Formula & Symmetry & Functional & Remark & Result & experiment \\
\hline
Pd$_{6}$Ge$_{2}$S & P$\bar{6}$2m & r2SCAN+rVV10 & - & K$_{0}$ 162 GPa & - \\
LiCdAlF$_{6}$ & P$\bar{6}$c2 & r2SCAN+rVV10 & - & K$_{0}$ 90 GPa & - \\
LiGdHg$_{7}$Zn$_{7}$Se$_{8}$S$_{8}$ & Cm & HSE & - & theoretical energy gap 1.48 eV & - \\
AgMgGe$_{22}$O$_{47}$ & Pm & HSE & - & theoretical energy gap 1.35 eV & - \\
WNiPt & Imm2 & r²SCAN & - & K$_{0}$ 297 GPa & - \\
LaPtGa & Pnma & a learned potential, on slabs that it relaxed and DFT didn't & - & mean surface energy γ of the equilibrium morphology (slabs relaxed by ML force field, not by DFT) 1.31 J m-2; area fraction of the dominant facet family in the Wulff shape (MLIP-relaxed slabs, no DFT relaxation) 33 %; flatness of the equilibrium crystal shape from slabs relaxed with a machine-learning potential rather than DFT 1.15; elongation of the Wulff polyhedron based on surface slabs relaxed by a machine-learned force field instead of DFT 1.07; equilibrium morphology sphericity (slabs optimised by ML potential, not by DFT) 0.95 & - \\
LiCu$_{2}$TaTe$_{4}$(001) & P$\bar{4}$2m & r2SCAN+rVV10 & may be polar & specific surface energy 0.49 J m-2 & - \\
Sc2Hf3Co3Cu2Sn2Sb3 & R3m & DD-r2SCANH with spin-orbit coupling & - & offset of the lowest direct gap above the band gap computed with DD-r²SCANH 0.58 eV & - \\
Hg$_{2}$Pt$_{2}$O$_{7}$ & Fd$\bar{3}$m & SCAN & - & ρ 11.43 g/cm^3; density of states at the Fermi energy 0.53 per eV per atom & - \\
Ti4V2Ga2Ge4C3 & C2 & r²SCAN & - & ρ 6.08 g/cm^3; energy above the convex hull of competing phases 114 meV atom⁻¹; cohesive energy of the solid 5.33 eV per atom; density of states at the Fermi energy 0.37 per eV per atom & - \\
Ni$_{2}$FeO$_{2}$(BO$_{3}$) ludwigite & - & r2SCAN+U & - & cell volume per atom 9.4 Å³/atom & volume 9.38 Å³/atom (diffraction) \\
Th$_{3}$ON$_{2}$Te$_{2}$ & P$\bar{4}$m2 & HSE & - & theoretical smallest direct band-gap energy E$_{g}$,dir 1.22 eV; theoretical band gap including spin-orbit coupling 0.63 eV & - \\